HSEsol run on (0001) D019 PtCo3 surface, 4.1 Å film finished: calculated bandgap energy = 0.0 eV
MACE-MPA-0 (machine-learned potential) run on Ni12Co2Mn (C2/m) finished: bulk modulus B = 200 GPa
PET-OMat-S (machine-learned potential) run on Ni2In-type NiFeGe (remark: not the ground state) finished: cell volume per atom = 12 A^3/atom
r2SCAN+D3(BJ)-ATM+SOC run on (11-20) PdSrSb surface (P-6m2), 6.8 Å film finished: mean density of states in a window of roughly ±0.2 eV centred on EF = 0.838 states/eV per atom
HSEsol run on Sn3GeO8 (Immm), (010) surface, 9.9 Å film finished: calculated direct band gap = 2.008 eV
MACE-MPA-0 (machine-learned potential) run on ordered GeS0.4Se0.2Te0.4 (Cm) finished: wavenumber of the lowest-lying optical phonon at the Brillouin zone centre (negative if imaginary) = 22.31 1/cm
vdW-DF run on BaIr2B2 (I4/mmm), O substituting for B, 1 in 10 (remark: doubtful: it includes the strain energy of another functional's geometry) finished: substitution energy E_sub = -3.7 eV
HSE06 hybrid DFT run on Al3GaIn2Sb6 (P-4m2), neutral V_Sb center (site 3 of 3), 24-atom cell finished: calculated E_LUMO − E_HOMO = 0.000 eV
DFT (PBEsol) run on RhZrAs (Pnma) finished: calculated bandgap energy = 0.0 eV
GW (G0W0 from r2SCAN) run on NbTaO5 (C2), neutral V_O center (site 1 of 6), 28-atom cell finished: calculated maximum bandgap in the neighbourhood of the Fermi energy = 2.419 eV, calculated E_LUMO − E_HOMO = 1.380 eV
SOGGA run on VMn7B8 (P-1), middle pair (remark: doubtful: it includes the strain energy of another functional's geometry) finished: pair interaction energy (negative = attractive) = 0.147 eV
HSE06 hybrid DFT run on ordered CdTe0.125Se0.5S0.375 (Cm) finished: effective mass of electrons = 0.13 m₀
HSE03 run on (100) CoSe2 surface (C2/m), 8.8 Å film finished: WF = 5.3 eV
DFT-LDA run on (10-11) hcp Ru surface, 8.2 Å film finished: WF = 5.3 eV; vs observed: Ru (P63/mmc): work function 4.66 eV
OFR2 run on RhOsSr2O6 (R-3) finished: mean density of states in a window of roughly ±0.4 eV centred on EF = 0.290 states/eV per atom, spin polarization around the Fermi energy = 28.22 %, highest spin moment of any atom = 1.696 Bohr magnetons
r2SCAN meta-GGA run on MoTiW2Se8 (Pmm2), neutral Se_i center, 24-atom cell, from the pure elements (remark: doubtful: it includes the strain energy of another functional's geometry) finished: energy of formation = 3.0 eV
r2SCAN meta-GGA run on Ru2SrO6 (P-31m), Y_Ru center, 16.7% Y finished: calculated maximum bandgap in the neighbourhood of the Fermi energy = 0.770 eV, calculated E_LUMO − E_HOMO = 0.000 eV; vs observed: undoped Ru2SrO6 (P-31m): band gap 0.4 eV (single crystal, 10 K, Ru L3 RIXS)
DFT (PBEsol) run on Ti2TaCu6 (P6/mmm), Li substituting for Cu, 8.33% Li finished: mean density of states in a window of roughly ±0.4 eV centred on EF = 0.561 states/eV per atom
r2SCAN+D3(BJ) run on Sn4TiS2Se8 (P3m1), neutral S_Se center (site 4 of 8), 45-atom cell, from the pure elements finished: energy of formation = -0.3 eV
r2SCAN meta-GGA run on ZnPb3STe3 (Amm2) finished: ΔEf = -0.5 eV per atom
r2SCAN meta-GGA run on (110) Ti2Bi2O7 surface (C2/m), 16.7 Å film finished: IP = 6.4 eV
r2SCAN+rVV10 run on α2-AlTi3, Ni_Ti center, 1 in 18 finished: substitution energy E_sub = 0.5 eV
HSEsol run on (001) SnInZr surface (Cmcm), 8.3 Å film finished: calculated bandgap energy = 0.0 eV
AM05 run on MnCo (P-3m1) finished: calculated bandgap energy = 0.0 eV
HSE06 hybrid DFT run on (010) PdPt3V2 surface (Cmmm), 11.4 Å film finished: net magnetization = 0.7 μ_B/atom
HSE06 hybrid DFT run on Al5Ga2P7 (Imm2) finished: calculated maximum bandgap in the neighbourhood of the Fermi energy = 2.199 eV, calculated E_LUMO − E_HOMO = 2.199 eV
HSE06 hybrid DFT run on ordered GaP0.25As0.5Sb0.25 (P-42m), Ge_As center, 1 in 8 finished: calculated maximum bandgap in the neighbourhood of the Fermi energy = 0.741 eV, calculated E_LUMO − E_HOMO = 0.000 eV
DFT-LDA run on (100) AgSrTeF surface (P4/nmm), 8.6 Å film finished: calculated direct band gap = 0.887 eV
DFT (PBEsol) run on MoW2ZrN2 (P4mm) finished: bulk modulus B = 267 GPa
PBEsol+DMFT run on SnTi4Te8 (I-4m2), neutral V_Te center (3-fold site), 26-atom cell finished: max. long-lived d moment (PM state) = 0.633 Bohr magnetons, largest equal-time local magnetic moment of any d shell = 1.683 Bohr magnetons
DFT (PBEsol) run on BeGeN2 (I-42d), (110) surface, 7.4 Å film finished: CBM depth below vacuum = 4.1 eV
r2SCAN meta-GGA run on D022 Al3V, Zn_V center, 1 in 9 finished: mean density of states in a window of roughly ±0.4 eV centred on EF = 0.282 states/eV per atom